TiPtSe4 in P-3m1, +1% biaxial strain in the (0001) plane by rev-vdW-DF2 => mean atomic volume 21.7 Å³ per atom
ordered GaP<sub>0.5</sub>Sb<sub>0.5</sub> in R3m, No. 160, at 2 GPa by DFT (PBEsol) => mean atomic volume 23.5 Å³ per atom
Cr<sub>2</sub>SbTe in P-6m2, No. 187 by DFT (LDA) => total magnetic moment per atom 1.41 Bohr magnetons per atom
Sr2NbTiO6 in P4/mmm by LAK => DOS near E<sub>F</sub> (about ±0.2 eV) 0.226 states/eV per atom
CuGe2Sn3O6 in P4mm by hybrid DFT (HSE06) (remark: doubtful: a missing or small moment may come from starting with too little spin, or none) => calculated bandgap energy 0.00 eV
zirconium germanate in Cmmm, No. 65, at 6 GPa by DFT (PBEsol) => low-frequency dielectric constant 22.6
HfGe<sub>2</sub>Si<sub>3</sub>N<sub>8</sub> in Pm, No. 6, +1.6% biaxial strain in the (100) plane, other dimensions held by DFT (PBEsol) => electron effective mass 0.38 m_e
Si2GeO6 in C222 by PBEsol+D3 (remark: doubtful) => direction-averaged hole mass m<sub>h</sub> (harmonic mean) 2.586 m_e
MoHfN<sub>2</sub> in P-3m1, No. 164, +0.75% uniaxial strain along [1-100] by DFT (r2SCAN) (remark: doubtful) => average Fermi velocity 3.579 10⁵ m/s
InAg in C2/m, No. 12, +3% biaxial strain in the (001) plane, other dimensions held by DFT (r2SCAN) => DOS near E<sub>F</sub> (about ±0.2 eV) 0.313 states/eV per atom, average Fermi velocity 12.21 10⁵ m/s, strain energy 14.77 meV atom⁻¹, mean in-plane normal stress in the tension-positive convention 3.376 GPa
wurtzite InSb in P63mc by DFT (r2SCAN) => modulus of rigidity (Hill average) 22.08 GPa, Young's modulus E in the Hill approximation 56.63 GPa, elastic constant C<sub>11</sub> 75.15 GPa, elastic constant C<sub>12</sub> 30.79 GPa, elastic constant C<sub>13</sub> 22.43 GPa, elastic constant C<sub>33</sub> 89.36 GPa; vs lab value: InSb (F-43m): shear modulus = 22.1 GPa (isotropic average of measured elastic constants); InSb (zincblende, F-43m): Young's modulus = 61.9 GPa (isotropic polycrystal average)
ordered W<sub>0.5</sub>Mo<sub>0.5</sub>Se<sub>2</sub> in P-6m2, No. 187, +3% biaxial strain in the (0001) plane, other dimensions held by PBE+D3(BJ) (remark: without LO-TO splitting) => ω<sub>max</sub>(Γ) 340 1/cm
Al<sub>3</sub>PAs<sub>2</sub> in Imm2, No. 44, +2% uniaxial strain along [100] by GFN1-xTB (tight binding) => strain energy 2.220 meV atom⁻¹, uniaxial stress (tension positive) 1.621 GPa
Hf<sub>2</sub>ZrS<sub>6</sub> in P-3m1, No. 164 by PBE+rVV10L => calculated bandgap energy 0.82 eV
Ba2ZrTiO6 in P4mm by DFT (r2SCAN) => formation energy from the elements -3.51 eV per atom
alpha-silicon nitride, -2.4% biaxial strain in the (10-10) plane by DFT (PBE) => calculated minimum direct band gap 4.434 eV; vs lab value: unstrained Si3N4 (P31c): optical gap = 5.6 eV (powder, diffuse reflectance edge)
Ba<sub>2</sub>AsTaO<sub>6</sub> in P4/mmm, No. 123 by DFT (r2SCAN) => ρ 7.366 g/cm³, mean NN distance 2.177 Å, cell length a 4.093 Å, cell parameter along the c axis 8.433 Å, avg. NN distance at the As site (6 neighbors) 2.117 Å
Mn<sub>3</sub>Rb<sub>2</sub>O<sub>7</sub> in P-42<sub>1</sub>m, No. 113 by PBE+U => largest local spin magnetic moment μ<sub>spin</sub> 4.480 μB
InSnAu<sub>4</sub> in R3, No. 146, at 8 GPa by BLYP => DOS near E<sub>F</sub> (about ±0.2 eV) 0.330 states/eV per atom
NiPtTe<sub>2</sub> in R3m, No. 160, +1% biaxial strain in the (0001) plane by DFT (LDA) => calculated bandgap energy 0.00 eV
TaScSr<sub>2</sub>O<sub>6</sub> in Pmm2, No. 25 by MACE-MPA-0 (machine-learned potential) => mean atomic volume 13.8 Å³ per atom
Pd<sub>2</sub>MnSb in P4/mmm, No. 123, no spin by DFT (PBE) => calculated bandgap energy 0.00 eV
Ru<sub>3</sub>VZr<sub>2</sub>Si<sub>3</sub> in Amm2, No. 38, -1.2% biaxial strain in the (001) plane by DFT (PBE) => total magnetic moment per atom 0.11 Bohr magnetons per atom
LiNbO3-type lithium tantalate, +2.4% biaxial strain in the (11-20) plane by DFT (PBEsol) => cell length a 5.203 Å, cell parameter along the c axis 14.07 Å, ρ 7.264 g/cm³, mean NN distance 1.934 Å, maximum first-shell O–neighbour separation r<sub>max</sub> 2.308 Å, lattice strain Δd/d<sub>0</sub> of the (11-20) planes -1.377 %; vs lab value: unstrained LiTaO3 (rhombohedral, R3c): a = 5.153, c = 13.755 Å; unstrained LiTaO3 (trigonal, R3c): density = 7.45 g/cm³ (single crystal, 298 K)
Ni<sub>7</sub>Tm<sub>3</sub>B<sub>2</sub> in P6<sub>3</sub>/mmc, No. 194 by DFT (PBE) => mean atomic volume 12.9 Å³ per atom
NbV2Si6 in C2/m by PET-MAD-S 1.6 (machine-learned potential) => mean atomic volume 13.1 Å³ per atom
dicobalt silicide in Fm-3m, No. 225 by DFT (LDA) => lowest zone-center optical phonon frequency (negative if imaginary) 243.7 1/cm
VMoS<sub>2</sub>Se<sub>2</sub> in P-6m2, No. 187, -0.75% biaxial strain in the (0001) plane by DFT (LDA) => DOS near E<sub>F</sub> (about ±0.2 eV) 0.511 states/eV per atom, spin polarisation of the electronic states near the Fermi level -22.81 %, largest local spin magnetic moment μ<sub>spin</sub> 0.415 μB
SnCu<sub>3</sub>Ag<sub>3</sub>Sb in Pmm2, No. 25, +1% biaxial strain in the (001) plane by DFT (PBEsol) => cell length a 4.503 Å, unit-cell parameter b 5.851 Å, cell parameter along the c axis 5.009 Å, ρ 9.496 g/cm³, mean NN distance 2.759 Å, d<sub>min</sub>(Ag–first shell) 2.754 Å
ordered Ge<sub>0.8</sub>Sn<sub>0.2</sub>Se in I4/mmm, No. 139 by WC (remark: doubtful: it includes the strain energy of another functional's geometry) => formation energy from the elements -0.32 eV per atom
In2AlP2As in P3m1 by DFT (PBEsol) => mean atomic volume 24.5 Å³ per atom
Hf3Nb3Al2C4 in P-3m1, +1.5% uniaxial strain along [0001], other dimensions held by DFT (PBE) => mean NN distance 2.346 Å, d<sub>min</sub>(Nb–first shell) 2.192 Å, maximum first-shell Nb–neighbour separation r<sub>max</sub> 2.280 Å